Computed values

Formula & Space group & Method & Theoretical band gap [eV] & measured \\
\hline
CsCuHgS2 & I-4m2 & HSE06 & 1.6 & - \\
orthorhombic CsInI3 & Pnma & HSE06 & 0.0 & - \\
NaBaF$_{3}$ & Pm$\bar{3}$m & r2SCAN & 6.8 & - \\
NiTiWO$_{6}$ & P312 & r²SCAN+U & 2.9 & - \\
BiB$_{3}$S$_{6}$ & P6$_{3}$/m & HSE06+D3 & 2.5 & - \\
NaCuCdI$_{4}$ & I$\bar{4}$ & HSE06 & 2.9 & - \\
BaAg$_{2}$S$_{2}$ & I4/mmm & HSEsol & 1.9 & - \\
CsPbBiF$_{6}$ & Ima2 & HSE06 & 5.0 & - \\
SrPt(CN)4 & I41/a & r2SCAN & 4.3 & - \\
Na3AlH6 & P21/c & HSE06 & 4.0 & - \\
CaH(BH$_{4}$) & R3 & r2SCAN & 3.6 & - \\
CuSiO$_{2}$F$_{2}$ & P2$_{1}$/m & HSE06 & 4.5 & - \\
Y$_{3}$Fe$_{2}$B$_{3}$O$_{12}$ & Ia$\bar{3}$d & r²SCAN+U & 2.2 & - \\
thallium indium selenide (TlInSe$_{2}$) & I4/mcm & HSE06+D3 & 0.9 & band gap = 1.18 eV (300 K, optical absorption edge) \\
K$_{2}$FeF$_{4}$ & I4/mmm & r²SCAN+rVV10 & 1.4 & - \\
Hf2As4O13F2 & C2 & r²SCAN+rVV10 & 5.1 & - \\